{"formula": "Ho2Ni2In", "sg": "Cmmm", "xc": "r2SCAN", "atomic volume [A^3/atom]": 19.9}
{"formula": "TbBeCl5", "sg": "C2/c", "xc": "r2SCAN+rVV10", "formation enthalpy [eV/atom]": -2.22}
{"formula": "YIrSn", "sg": "P-62m", "xc": "r2SCAN", "formation enthalpy [eV/atom]": -0.91}
{"formula": "Mg(pyrazine)[Pt(CN)4]", "xc": "Our DFT code (PBE-D4)", "binding energy of SO2 [kJ/mol]": 69.7, "binding energy of CO2 [kJ/mol]": 38.8, "limiting pore aperture [Å]": 4.1, "porosity [%]": 53.9}
{"formula": "YN", "sg": "P6_3/mmc", "xc": "r2SCAN", "atomic volume [A^3/atom]": 15.0, "lab value": "YN (Fm-3m): volume 14.50 Å³/atom (diffraction)"}
{"formula": "alpha-SrCN2", "case": "(011) face", "xc": "r2SCAN+rVV10", "γ_surf [J/m2]": 0.54}
{"formula": "2H-CdI2", "xc": "r2SCAN", "r2SCAN electronic dielectric constant": 4.85, "lab value": "CdI2 (phase not stated): electronic permittivity 4.3 (along c, infrared reflectivity)"}
{"formula": "GaSe with 10^17.5 phosphorus dopant atoms per cubic centimetre, synthesized at 900 °C with the anion share set to 1", "xc": "Our DFT code (r2SCAN)", "log10 hole carrier concentration (cm-3)": 16.62, "log10 of the compensating charge concentration in cm⁻³": 14.09, "solute supersaturation Δμ [eV]": -0.246}
{"formula": "La2Zr2O7 pyrochlore", "xc": "PBEsol", "PBEsol (∂P/∂T)_V at room temperature [MPa/K]": 5.11}
{"formula": "CuBeGaCl6", "sg": "Cc", "xc": "r2SCAN", "atomic volume [A^3/atom]": 33.4}
{"formula": "K2MgTe2", "sg": "Ibam", "xc": "HSE06", "calculated VBM–CBM gap [eV]": 3.26}
{"formula": "WTeSe", "sg": "C2/m", "xc": "optB86b-vdW", "atomic volume [A^3/atom]": 23.4}
{"formula": "Au2Ge5Te6Se2", "sg": "P-3m1", "xc": "r2SCAN", "atomic volume [A^3/atom]": 25.6}
{"formula": "GaAs grown in a hydrogen ambient (10^−1 bar, 550 °C, anion share 0.55) with Be at a doping level of 10^18.2 cm⁻³ and given a post-growth anneal at 400 °C", "xc": "VASP (PBEsol)", "remark": "an upper limit", "log10 of the compensating charge concentration in cm⁻³": 12}
{"formula": "Ba2Sc2Cu13", "sg": "P-3m1", "case": "(0001) face", "xc": "r2SCAN", "γ_surf [J/m2]": 0.15}
{"formula": "V2Au4Al2C", "sg": "P-3m1", "xc": "r2SCAN", "formation enthalpy [eV/atom]": -0.32}